{"compound": "rock-salt SmS", "space_group": "Fm-3m", "system": "4f electrons in the valence", "method": "B3LYP", "computed min. direct gap [eV]": 0.73, "lab value": "smallest direct gap 0.4 eV (black (divalent) phase, single crystal, 295 K, reflectivity with Kramers-Kronig transformation)"}
{"compound": "rock-salt RbBr", "method": "PBE+D3", "remark": "of the electrons alone, at long wavelengths", "optical index n": 1.59, "birefringence magnitude": 0.000, "lab value": "refractive index 1.553 (powder, at 589 nm, grain immersion in white light)"}
{"compound": "pyrophanite (MnTiO3)", "space_group": "#148", "method": "r2SCAN+U", "remark": "in its own antiferromagnetic order", "magnetic moment [Bohr magnetons per atom]": 0.00}
{"compound": "Cu2ZnGeSe4", "space_group": "#82", "method": "OFR2", "lattice parameter a [angstrom]": 5.559, "unit-cell edge length c [angstrom]": 11.045, "lab value": "a = 5.607, c = 11.04 Å (powder XRD)"}
{"compound": "akimotoite (MgSiO3)", "space_group": "#148", "method": "HSE", "computed min. direct gap [eV]": 8.30, "lab value": "MgSiO3 (enstatite, Pbca): band gap 8.8 eV (300 K, normal-incidence specular reflectance)"}
{"compound": "Ba2V4Te3O18", "space_group": "C2/c", "system": "on the r2SCAN structure", "method": "LC-ωPBE", "computed min. direct gap [eV]": 9.49}
{"compound": "orthorhombic LaGaO3", "space_group": "Pnma", "system": "on the r2SCAN structure", "method": "B3LYP", "computed min. direct gap [eV]": 5.78, "lab value": "band gap 4.4 eV (orthorhombic perovskite)"}
{"compound": "NdN (neodymium nitride)", "space_group": "#225", "method": "vdW-DF2", "remark": "4f levels left out", "computed bandgap energy [eV]": 0.08}